Benchmark for Ba3YB9O18 (P63/m)

Volume: calculated: DFT-r2SCAN 12.26 Å³/atom | experiment: 12.20 Å³/atom (293 K, diffraction)
Density: calculated: DFT-r2SCAN 3.87 g/cm³ | experiment: 3.89 g/cm³ (calculated from X-ray cell)